Simulation summary

Q: What does GGA-PBEsol give for PdNi3Ge2Si2 [Pm] (external pressure of 2.5 GPa)?
A: The lattice constant a is 5.362 Å, the cell parameter along the b axis is 3.370 Å, the unit-cell edge length c is 5.752 Å, the ρ is 7.732 g/cm3, the average nearest-neighbor distance is 2.327 Å and the shortest Pd–neighbor distance in the first coordination shell is 2.424 Å.

In the lab, SnO (Cmc21) shows a = 5, b = 5.72, c = 11.12 Å (diffraction, on the paper's own axes). In the lab, SnO (tetragonal, P4/nmm) at ambient pressure shows a density of 6.446 g/cm³.
Task: estimate the PBE+D3(BJ) result for SnO (tin monoxide) [Cmc2_1] (external pressure of 1.5 GPa).
Answer: lattice constant a 4.594 Å, cell parameter along the b axis 5.004 Å, unit-cell edge length c 11.62 Å, ρ 6.702 g/cm3, average nearest-neighbor distance 2.164 Å and shortest O–neighbor distance in the first coordination shell 2.164 Å

Task: estimate the GGA-PBEsol result for BaHfNi4Al6 [P6/mmm] (+1.2% (0001) biaxial strain).
Answer: lattice constant a 5.335 Å, unit-cell edge length c 7.865 Å, ρ 6.103 g/cm3, average nearest-neighbor distance 2.571 Å, shortest Al–neighbor distance in the first coordination shell 2.449 Å and longest center-to-vertex distance in the Al coordination polyhedron 2.667 Å

Q: What does r²SCAN give for Pb2LaNbO6 [Pmm2]?
A: The lattice constant a is 3.981 Å, the cell parameter along the b axis is 8.000 Å, the unit-cell edge length c is 5.481 Å, the ρ is 7.061 g/cm3 and the average nearest-neighbor distance is 2.083 Å.

Q: What does GGA-PBEsol give for BaSrIrO4 [I4mm] (-1.2% (001) biaxial strain)?
A: The lattice constant a is 3.886 Å, the unit-cell edge length c is 12.97 Å, the ρ is 8.159 g/cm3, the average nearest-neighbor distance is 2.146 Å, the shortest Ba–neighbor distance in the first coordination shell is 2.524 Å and the longest center-to-vertex distance in the Ba coordination polyhedron is 2.837 Å.

Task: estimate the GGA-PBE result for ordered Na0.5Li0.5TaO3 [R3] (under uniaxial strain of -1.5% in the [0001] direction).
Answer: lattice constant a 5.419 Å, unit-cell edge length c 13.69 Å, ρ 6.982 g/cm3, average nearest-neighbor distance 2.005 Å, shortest Na–neighbor distance in the first coordination shell 2.317 Å and longest center-to-vertex distance in the Na coordination polyhedron 2.592 Å

Q: What does GGA-PBEsol give for RuCo [P3m1]?
A: The lattice constant a is 2.616 Å, the unit-cell edge length c is 20.14 Å, the ρ is 11.13 g/cm3, the average nearest-neighbor distance is 2.489 Å, the shortest Co–neighbor distance in the first coordination shell is 2.418 Å and the longest center-to-vertex distance in the Co coordination polyhedron is 2.616 Å.

In the lab, EuNi4B (P6/mmm) shows a = 4.989, c = 6.947 Å (298 K).
Task: estimate the PBE+U result for EuNi4B [P6/mmm].
Answer: lattice constant a 5.115 Å and unit-cell edge length c 6.849 Å

Q: What does GGA-PBEsol give for SrMg2Bi2 [P-3m1] (under uniaxial strain of +2.4% in the [11-20] direction)?
A: The lattice constant a is 4.798 Å, the unit-cell edge length c is 7.845 Å, the ρ is 5.799 g/cm3, the average nearest-neighbor distance is 3.024 Å, the shortest Bi–neighbor distance in the first coordination shell is 2.932 Å and the longest center-to-vertex distance in the Bi coordination polyhedron is 2.960 Å.

Task: estimate the PBE+D3(BJ) result for Bi3SbSe3Te3 [R3m].
Answer: lattice constant a 4.236 Å, unit-cell edge length c 58.35 Å, ρ 7.517 g/cm3 and average nearest-neighbor distance 2.983 Å

Experiment gives CdSe (F-43m) a = 6.05 Å (β (cubic)) and a density of 5.66 g/cm³ (zinc blende).
Q: What does GGA-PBE give for zinc-blende cadmium selenide [F-43m]?
A: The lattice constant a is 6.197 Å, the ρ is 5.342 g/cm3 and the average nearest-neighbor distance is 2.683 Å.

Q: What does GGA-PBE give for Gd3AlC [Pm-3m]?
A: The lattice constant a is 4.938 Å, the ρ is 7.044 g/cm3 and the average nearest-neighbor distance is 2.674 Å.

Task: estimate the GGA-PBE result for Ca2Si3C [R32] (under uniaxial strain of +2.4% in the [1-100] direction).
Answer: lattice constant a 8.484 Å, unit-cell edge length c 10.65 Å, ρ 2.699 g/cm3, average nearest-neighbor distance 2.306 Å, shortest Si–neighbor distance in the first coordination shell 1.971 Å and longest center-to-vertex distance in the Si coordination polyhedron 1.979 Å

Task: estimate the GGA-PBE result for GeSiO4 [P63] (-1% biaxial strain in the (0001) plane).
Answer: lattice constant a 5.080 Å, unit-cell edge length c 8.977 Å, ρ 2.727 g/cm3, average nearest-neighbor distance 1.645 Å, shortest Si–neighbor distance in the first coordination shell 1.615 Å and longest center-to-vertex distance in the Si coordination polyhedron 1.635 Å

In the lab, CuAlO2 (P63/mmc) shows a = 2.863, c = 11.314 Å (delafossite, 2H). In the lab, CuAlO2 (rhombohedral, R-3m) shows a density of 5.104 g/cm³ (X-ray).
Task: estimate the GGA-PBEsol result for 2H-copper aluminum oxide [P6_3/mmc].
Answer: lattice constant a 2.857 Å, unit-cell edge length c 11.34 Å, ρ 5.075 g/cm3 and average nearest-neighbor distance 1.878 Å

Q: What does GGA-PBEsol give for ZrGeSi2O8 [I-4] (+0.75% biaxial strain in the (001) plane)?
A: The lattice constant a is 4.615 Å, the unit-cell edge length c is 10.65 Å, the ρ is 5.094 g/cm3, the average nearest-neighbor distance is 1.728 Å, the shortest Ge–neighbor distance in the first coordination shell is 1.939 Å and the longest center-to-vertex distance in the Ge coordination polyhedron is 1.939 Å.